Calculated properties

| Crystal | Symmetry | System | Functional | Remark | Result | experiment |
|---|---|---|---|---|---|---|
| PdPt3Zn4 | P4/mmm | on the lattice of PdAu3Zn4 | PBEsol | - | calculated Eg 0.00 eV | - |
| Mg2STe | R-3m | - | PBEsol | - | lowest q = 0 optical phonon frequency ν_opt (minus sign if imaginary) 66.07 cm-1 | - |
| Ni2PdIrGe2 | P4mm | - | r2SCAN | - | atomic volume 13.2 Å^3/atom | - |
| GaCdPdBa | R3m | in the BaPdInGa lattice | PBEsol | - | lowest q = 0 optical phonon frequency ν_opt (minus sign if imaginary) 60.61 cm-1 | - |
| CdCN2 | R-3m | - | HSE06 | - | calculated Eg 3.63 eV | - |
| Sr5AsP7 | Cm | - | evGW0@r²SCAN | - | calculated smallest direct gap 2.118 eV | - |
| BaMgAsCl | P4/nmm | - | vdW-DF-cx | - | hole effective mass mh* harmonically averaged over directions 1.731 m_e | - |
| CdTe | - | -2% biaxial strain parallel to (110) | PBEsol | without LO-TO splitting | highest Γ-point phonon frequency 147 cm-1 | unstrained CdTe (F-43m): highest zone-centre phonon = 141 cm⁻¹ (Raman scattering) |
| WNa3O3F3 | R3 | - | PET-OMAD-S (machine-learned potential) | - | atomic volume 13.5 Å^3/atom | - |
| rutile IrO2 | - | -3.6% biaxial strain in (110), no Poisson relaxation | PBEsol | - | DOS near EF (about ±0.2 eV) 0.426 states/eV per atom; direction-averaged ωp 4.150 eV; direction-averaged ρλ 11.55 10⁻¹⁶ Ω m²; total energy per atom referenced to zero strain 78.39 meV atom⁻¹; average in-plane normal stress (+ tensile, − compressive) -36.47 GPa | - |
| orthorhombic LaYO3 | Pnma | -1.2% biaxial strain in the (001) plane | r²SCAN+D3(BJ)-ATM | - | relative permittivity εr (electronic contribution, averaged over directions) 4.261; directionally averaged long-wavelength refractive index 2.064 | - |
| Au2CuV | I-4m2 | - | PBEsol | not the ground state | DOS near EF (about ±0.2 eV) 1.140 states/eV per atom; mean Fermi speed 1.782 10⁵ m/s; spin polarization around the Fermi energy 59.14 %; G_Hill 50.32 GPa; Young's modulus E in the Hill approximation 137.1 GPa; stiffness matrix element C11 207.4 GPa | - |
| BSeF | Amm2 | - | PET-MAD-S 1.6+D3(BJ) (machine-learned potential) | - | lowest q = 0 optical phonon frequency ν_opt (minus sign if imaginary) 66.36 cm-1 | - |
| CaS2 | I4/mcm | - | r2SCAN | - | hole effective mass mh* harmonically averaged over directions 0.463 m_e; G_Hill 38.15 GPa; Young's modulus E in the Hill approximation 94.54 GPa; stiffness matrix element C11 106.3 GPa; stiffness matrix element C12 68.52 GPa | - |
| AgCNS | Pnnm | - | HSE06 | without LO-TO splitting | highest Γ-point phonon frequency 2254 cm-1 | AgCNS (C2/c): highest zone-centre phonon = 2150 cm⁻¹ (powder, Raman) |
| Cu2MgGeSSe3 | Cm | at 2 GPa | r2SCAN | - | lowest q = 0 optical phonon frequency ν_opt (minus sign if imaginary) 60.24 cm-1 | - |